We ran PBE+D3(BJ) on an ultrathin sheet of Cd3HgCl5Br3 [Cm, #8] (1 ML) and found that its theoretical Eg^dir is 2.698 eV.
We ran HSE06@PBE on an ultrathin sheet of LiAuI4 [P21/c, #14] (2-layer) and found that its theoretical Eg^dir is 1.348 eV.
When the (001) face of anatase HfO2 (5.2 Å thick) is calculated with PBE, the theoretical Eg^dir is 3.982 eV. In the lab, bulk HfO2 (monoclinic, P21/c) shows a smallest direct gap of 5.61 eV (powder, 300 K, diffuse reflectance).
We ran LDA on the (110) face of ordered Mg0.75Zn0.25S [P4/mmm, #123] (12.7 Å thick) and found that its theoretical Eg^dir is 1.520 eV.